According to HSE, Li$_{2}$KInCl$_{6}$ in R$\bar{3}$ has a calculated band gap E$_{g}$ of 5.38 eV.

At the PET-OMat-S (machine-learned potential) level, Al$_{4}$NAs$_{3}$ in Pmm2 shows a lowest Γ-point phonon frequency excluding acoustic modes (imaginary reported as negative) of 78.32 1/cm.

According to r²SCAN, Ti$_{2}$AlN in P6$_{3}$/mmc has a volume per atom of 13.1 Å³/atom.

At the PET-OMat-S (machine-learned potential) level, LiScSSe in P3m1 shows a ΔE$_{f}$ of -1.66 eV atom⁻¹.

According to r²SCAN, ZrV$_{3}$P$_{2}$ in I4mm has a ΔE$_{f}$ of -0.95 eV atom⁻¹.

According to rVV10, Hf$_{2}$ZrRh in P4/mmm (+1.6% uniaxial strain along [110]) has a N(E) within ~0.2 eV of E$_{F}$ of 0.994 states/eV per atom, a mean Fermi velocity ⟨v$_{F}$⟩ of 3.290 10⁵ m/s, an E$_{strain}$ of 1.965 meV atom⁻¹ and a uniaxial stress (tension positive) of 1.958 GPa.

According to r2SCAN+D3(BJ), SbAsTe$_{3}$ in Cm (remark: doubtful) has a directional harmonic mean hole mass ⟨1/m$_{h}$*⟩⁻¹ of 0.365 m_0.

At the optB86b-vdW level, In3AlSb2As2 in R3m (+1.2% biaxial strain in the (0001) plane) shows a N(E) within ~0.2 eV of E$_{F}$ of 0.042 states/eV per atom.

At the GGA-PBEsol level, Sr$_{7}$MgSi$_{4}$ in P$\bar{4}$3m shows a maximum zone-centre vibrational frequency of the computational cell of 235.3 1/cm.

At the r2SCAN+rVV10 level, TaNi$_{2}$ in Fd$\bar{3}$m shows a N(E) within ~0.2 eV of E$_{F}$ of 1.383 states/eV per atom.

According to r²SCAN, Ga$_{2}$AlNP$_{2}$ in I$\bar{4}$m2 (+1.5% uniaxial strain along [001]) has an average Poisson strain of -0.467 %.

According to HSE, RhPdZn$_{2}$ in P4/mmm has a calculated band gap E$_{g}$ of 0.00 eV.

According to GGA-PBEsol, caesium silver bismuth chloride double perovskite in Fm$\bar{3}$m (-1.6% biaxial strain in the (001) plane) (remark: without LO-TO splitting) has a maximum zone-center phonon frequency (no LO-TO splitting) of 285 1/cm. As measured, unstrained Cs2AgBiCl6 (Fm-3m) has a highest zone-centre phonon of 280 cm⁻¹ (single crystal, Raman spectroscopy at 532 nm).

At the RPA@r2SCAN level, CaInSnH in P3m1 shows a ΔE$_{f}$ of -0.28 eV atom⁻¹.

According to r2SCAN+D3(BJ), InPbS$_{3}$ in P$\bar{3}$1m has a lowest Γ-point phonon frequency excluding acoustic modes (imaginary reported as negative) of 28.50 1/cm.

At the rev-vdW-DF2 level, BN (boron nitride) in Fmm2 (-2% biaxial strain in the (010) plane) shows a volume per atom of 8.6 Å³/atom. When unstrained BN (F-43m) is measured, the volume is 5.91 Å³/atom (diffraction).